When Co2OI2 (I4/mmm) is calculated with r2SCAN+U+rVV10, the volume is 22.9 Å³ per atom. When PbCu(AsO4)(OH) (Pnma) is calculated with r2SCAN meta-GGA, the volume is 12.0 Å³ per atom. When thallic chloride (No. 12) is calculated with r2SCAN meta-GGA, the volume is 29.7 Å³ per atom. We ran r2SCAN+U on ScCrO3 (Pnma) and found that its volume is 10.0 Å³ per atom. When dirubidium oxide (No. 164) is calculated with r2SCAN+rVV10, the volume is 28.1 Å³ per atom. Experimentally, Rb2O (Fm-3m) has a volume of 25.52 Å³/atom (diffraction). We ran r2SCAN meta-GGA on RbCuHfS3 (Cmcm) and found that its volume is 22.4 Å³ per atom. When RbTlTe2 (I-4) is calculated with r2SCAN meta-GGA, the volume is 37.7 Å³ per atom. When MgScO(BO3) (No. 12) is calculated with DFT (PBE), the volume is 10.6 Å³ per atom.